Simulation summary

In the lab, Ag2WO4 (Pnn2) shows an optical gap of 3.22 eV (at an unstated temperature, on a commercial sample). We ran r2SCANh on silver tungstate [Pnn2] and found that its calculated electronic band gap is 3.00 eV.